Simulation summary

crystal & symmetry & system & method & remark & result & expt. \\
\hline
tetragonal V$_4$CoNi$_4$ & I4/mmm & - & LDA & doubtful: it includes the strain energy of another functional's geometry & ΔH$_f$ -0.15 eV atom⁻¹ & - \\
monoclinic MgLi$_2$SiS$_4$ & C2 & - & HSE03 & - & theoretical band gap 4.27 eV & - \\
hexagonal PuZn$_2$ & P6/mmm & - & SevenNet-l3i5 (machine-learned potential) & doubtful: it relaxed to a cell whose proportions differ from the given one's by over 8%; without LO-TO splitting & highest-frequency Γ mode without LO–TO splitting 159 1/cm & - \\
rhombohedral ordered CuAl$_{0.5}$Ga$_{0.5}$O$_2$ & R$\bar{3}$m & - & r²SCAN & - & atomic volume 10.4 A^3/atom & - \\
monoclinic MgV$_2$O$_2$F$_8$ & C2/m & -2% biaxial strain in the (001) plane & r2SCAN+D3(BJ) & - & atomic volume 13.4 A^3/atom & - \\
rhombohedral Ca$_3$Sn$_2$GeF$_{18}$ & R32 & - & PET-MAD-S 1.6 (machine-learned potential) & - & lowest optical phonon frequency at Γ (imaginary shown as negative) 48.50 1/cm & - \\
Ti2InN & P63/mmc & - & TPSS & - & density of states within about 0.2 eV of the Fermi energy 0.550 states/eV per atom & - \\
orthorhombic Fe$_3$Ni & Cmmm & - & r²SCAN & - & density of states within about 0.2 eV of the Fermi energy 0.743 states/eV per atom; average Fermi velocity 3.935 10⁵ m/s; spin polarisation in the vicinity of the Fermi level -64.15 %; maximum site-projected spin moment 2.864 μ_B; M$_{orb}$ for the most magnetic atomic species 0.049 μ_B & - \\
rhombohedral As$_{10}$Te$_3$ & R$\bar{3}$m & at 6 GPa & r2SCAN+D4 & doubtful & density of states within about 0.4 eV of the Fermi energy 0.223 states/eV per atom & - \\
triclinic C$_{14}$H$_{30}$Cl$_2$N$_4$O$_8$ & P1 & - & rVV10 & - & a-axis lattice constant 6.678 Å; unit-cell parameter b 8.536 Å; unit-cell edge length c 8.640 Å; density ρ 1.571 g/cc; average distance from each atom to its closest neighbor 1.164 Å; minimum first-shell distance around Cl 1.466 Å & a = 6.733, b = 8.652, c = 8.876 Å (single crystal, 298 K, single-crystal XRD, on the paper's own axes) \\
cubic SnC$_2$N$_4$ & Pn$\bar{3}$m & - & WC & - & lowest optical phonon frequency at Γ (imaginary shown as negative) -176.6 1/cm & - \\
NaAg3HfTe4 & P-43m & - & AM05 & - & C$_{44}$ 5.90 GPa; Poisson's ratio (Voigt–Reuss–Hill average) 0.382; longitudinal wave speed c$_L$ in a polycrystal 2.571 km s⁻¹; transverse elastic wave velocity in the polycrystal 1.122 km s⁻¹; Θ$_D$ (elastic) 119.2 K & - \\